crystal	space group	functional	volume [Å³ per atom]	lab value
BaSrHfTiO6	No. 216	PBEsol+U	13.2	-
rock-salt TlCl	Fm-3m	PBE+SOC	34.5	TlCl (Pm-3m): volume = 29.68 Å³/atom (diffraction)